Pt1 Sc2 Zn1 (Fm-3m) by PBE => ρ 7.951 g/cm³, mean nearest-neighbour distance 2.875 Å, lattice parameter a 6.640 Å, average of the 8 shortest interatomic distances from the Zn site 2.875 Å
Hf1 S4 Sn1 (P2/m) by PBE+D3(BJ) => ρ 5.303 g/cm³, mean nearest-neighbour distance 2.547 Å, lattice parameter a 5.781 Å, unit-cell edge length b 3.623 Å, cell parameter along the c axis 6.363 Å, cell angle beta (conventional cell) 91.58 °
Co1 Cu3 (I4/mmm) by PBEsol => ρ 9.315 g/cm³, mean nearest-neighbour distance 2.494 Å, lattice parameter a 3.577 Å, cell parameter along the c axis 6.955 Å, average of the 12 shortest interatomic distances from the Co site 2.506 Å
Pb3 Sr1 (Pm-3m) by PBEsol => ρ 9.758 g/cm³, mean nearest-neighbour distance 3.494 Å, lattice parameter a 4.942 Å, average of the 12 shortest interatomic distances from the Sr site 3.494 Å
wurtzite gallium arsenide by PBE => ρ 5.007 g/cm³, mean nearest-neighbour distance 2.495 Å, lattice parameter a 4.067 Å, cell parameter along the c axis 6.699 Å, minimum pair distance r_min around Ga sites 2.495 Å [lab value: a = 3.989, c = 6.564 Å (powder); GaAs (sphalerite, F-43m): density 5318 kg/m³]
Nb3 Si2 W1 (C2) by PBE => ρ 9.011 g/cm³, mean nearest-neighbour distance 2.586 Å, lattice parameter a 7.975 Å, unit-cell edge length b 6.121 Å, cell parameter along the c axis 7.963 Å, cell angle beta (conventional cell) 100.4 °
cubic perovskite rubidium magnesium fluoride by r2SCAN => ρ 4.167 g/cm³, mean nearest-neighbour distance 2.193 Å, lattice parameter a 4.051 Å, average of the 12 shortest interatomic distances from the Rb site 2.864 Å
ordered Na0.5Li0.5AgSe (P4mm) by PBEsol => ρ 5.647 g/cm³, mean nearest-neighbour distance 2.767 Å, lattice parameter a 4.113 Å, cell parameter along the c axis 7.015 Å, average of the 12 shortest interatomic distances from the Ag site 2.932 Å
TiMoN2 (P-6m2) by PBEsol => ρ 7.509 g/cm³, mean nearest-neighbour distance 2.124 Å, lattice parameter a 2.866 Å, cell parameter along the c axis 5.343 Å, average of the 6 shortest interatomic distances from the Ti site 2.131 Å
Au1 Cd1 Lu6 (Pm-3) by PBE => ρ 10.91 g/cm³, mean nearest-neighbour distance 3.028 Å, lattice parameter a 5.914 Å, average of the 12 shortest interatomic distances from the Cd site 3.311 Å
O6 Pb3 Te1 (P21/m) by rev-vdW-DF2 => ρ 7.699 g/cm³, mean nearest-neighbour distance 2.064 Å, lattice parameter a 7.392 Å, unit-cell edge length b 5.839 Å, cell parameter along the c axis 8.977 Å, cell angle beta (conventional cell) 109.8 °
NaGdGa6 (P4/mmm) by PBE => ρ 6.270 g/cm³, mean nearest-neighbour distance 3.012 Å, lattice parameter a 4.296 Å, cell parameter along the c axis 8.590 Å, average of the 12 shortest interatomic distances from the Gd site 3.060 Å
sodium arsenide (Na3As) (P63/mmc) by PBEsol => ρ 2.411 g/cm³, mean nearest-neighbour distance 2.941 Å, lattice parameter a 5.046 Å, cell parameter along the c axis 8.991 Å, mean radius of the first coordination shell around the sodium site 3.209 Å [lab value: density 2.36 g/cm³, a = 5.098, c = 9 Å (AsNa3 type (hP8))]
As1 Ca1 Mn2 P1 (I4mm) by PBEsol => ρ 5.439 g/cm³, mean nearest-neighbour distance 2.420 Å, lattice parameter a 3.803 Å, cell parameter along the c axis 10.80 Å, average of the 4 shortest interatomic distances from the Mn site 2.298 Å
D03-ordered triiron aluminide by PBE => ρ 6.835 g/cm³, mean nearest-neighbour distance 2.485 Å, lattice parameter a 5.739 Å, average of the 8 shortest interatomic distances from the Fe site 2.485 Å [lab value: density 6.72 g/cm³ (DO3, listed for Cr-containing Fe3Al (about 5% Cr, minor Mo, Nb, Zr, B)), a = 5.792 Å (BiF3 type (D03))]
silver indium telluride (AgInTe2) (R-3m) by r2SCAN => ρ 7.289 g/cm³, mean nearest-neighbour distance 3.000 Å, lattice parameter a 4.255 Å, cell parameter along the c axis 20.83 Å, minimum pair distance r_min around Ag sites 2.992 Å [lab value: AgInTe2 (chalcopyrite, I-42d): density 6.12 g/cm³ (X-ray)]
TaNiGe2Si2 (F222) by PBE => ρ 8.150 g/cm³, mean nearest-neighbour distance 2.700 Å, lattice parameter a 4.718 Å, unit-cell edge length b 8.166 Å, cell parameter along the c axis 9.331 Å, average of the 10 shortest interatomic distances from the Ta site 2.715 Å
Pb2GeSn (Pmm2) by PBEsol => ρ 7.214 g/cm³, mean nearest-neighbour distance 2.774 Å, lattice parameter a 4.561 Å, unit-cell edge length b 4.581 Å, average of the 4 shortest interatomic distances from the Pb site 2.882 Å
Co1 Si2 Zr1 (Pmn21) by PBEsol => ρ 6.161 g/cm³, mean nearest-neighbour distance 2.417 Å, lattice parameter a 3.802 Å, unit-cell edge length b 5.693 Å, cell parameter along the c axis 5.139 Å, average of the 7 shortest interatomic distances from the Co site 2.419 Å
Cs2SnI6 (Fm-3m), +2% uniaxial strain along [001] by PBEsol => ρ 4.913 g/cm³, mean nearest-neighbour distance 3.135 Å, minimum first-shell coordination distance d_min of Sn 2.869 Å, distance from tin to the furthest atom in its first coordination sphere 2.879 Å, mean lateral strain ε_lat -0.699 %
Na1 Nb1 S3 (R3c) by PBEsol => ρ 3.354 g/cm³, mean nearest-neighbour distance 2.393 Å, lattice parameter a 6.658 Å, cell parameter along the c axis 16.41 Å, average of the 6 shortest interatomic distances from the Na site 2.932 Å
Ge2 In1 Sb1 Te5 (P3m1), P3m1-ordered, unlike-pair fraction 10% by r2SCAN+rVV10 => ρ 6.441 g/cm³, mean nearest-neighbour distance 2.927 Å, lattice parameter a 4.217 Å, cell parameter along the c axis 34.15 Å [lab value: Ge2 In1 Sb1 Te5 (trigonal, P-3m1): density 6.4356 g/cm³ (X-ray density from lattice parameters)]
N2 W1 Zr1 (P-6m2) by PBE => ρ 9.741 g/cm³, mean nearest-neighbour distance 2.122 Å, lattice parameter a 3.675 Å, cell parameter along the c axis 4.418 Å, average of the 4 shortest interatomic distances from the Zr site 2.143 Å
ordered InAs0.75P0.25 (P-43m), uniaxially strained by +1.5% along [001] by PBE => ρ 5.163 g/cm³, mean nearest-neighbour distance 2.630 Å, minimum first-shell coordination distance d_min of In 2.607 Å, distance from indium to the furthest atom in its first coordination sphere 2.669 Å, mean lateral strain ε_lat -0.523 %
C3 Pb2 Si3 Sn2 (R3m) by PBE => ρ 6.391 g/cm³, mean nearest-neighbour distance 2.186 Å, lattice parameter a 3.367 Å, cell parameter along the c axis 61.30 Å, mean radius of the first coordination shell around the lead site 3.257 Å
Cd1 Li1 Pt6 (P4/mmm) by PBEsol => ρ 18.03 g/cm³, mean nearest-neighbour distance 2.711 Å, lattice parameter a 3.903 Å, cell parameter along the c axis 7.800 Å, average of the 12 shortest interatomic distances from the Cd site 2.803 Å
half-Heusler IrMnSb by PBEsol => ρ 11.18 g/cm³, mean nearest-neighbour distance 2.611 Å, lattice parameter a 6.030 Å, average of the 8 shortest interatomic distances from the Ir site 2.611 Å [lab value: a = 6.164 Å (C1_b half-Heusler, 298 K)]
cubic rubidium hexaiodostannate by PBE => ρ 4.165 g/cm³, mean nearest-neighbour distance 3.192 Å, lattice parameter a 11.88 Å, mean radius of the first coordination shell around the iodine site 2.904 Å [lab value: a = 11.6 Å (K2PtCl6 type)]
Bi1 Ga1 Mn2 Pt2 (R3m), collinear AFM, moments changing sign from one (0001) plane to the next by PBE => ρ 10.75 g/cm³, mean nearest-neighbour distance 2.600 Å
As3 Mo1 Ta1 W1 (P3m1) by PBEsol => ρ 11.65 g/cm³, mean nearest-neighbour distance 2.552 Å, lattice parameter a 3.333 Å, cell parameter along the c axis 10.15 Å, average of the 6 shortest interatomic distances from the As site 2.563 Å
P3 Sc2 Tl1 (P-6m2) by r2SCAN => ρ 5.197 g/cm³, mean nearest-neighbour distance 2.696 Å, lattice parameter a 3.832 Å, cell parameter along the c axis 9.732 Å, average of the 6 shortest interatomic distances from the Tl site 2.852 Å
cubic germanium selenide by PBE => ρ 5.548 g/cm³, mean nearest-neighbour distance 2.831 Å, lattice parameter a 5.662 Å, average of the 6 shortest interatomic distances from the Se site 2.831 Å [lab value: a = 5.73 Å (high-temperature cubic B1); GeSe (orthorhombic, Pnma): density 5.6 g/cm³ (298 K)]